2H-WTe2 (P63/mmc), +2.4% biaxial strain in the (0001) plane, other dimensions held; CAM-B3LYP; calculated band gap 3.24 eV [experiment: WTe2 (1T' monolayer, Pmn21): band gap 0.06 eV (monolayer, film, ARPES)]
Zn$_2$CdSSe$_2$ (Cm); r2SCAN+D3(BJ)-ATM; calculated band gap 1.57 eV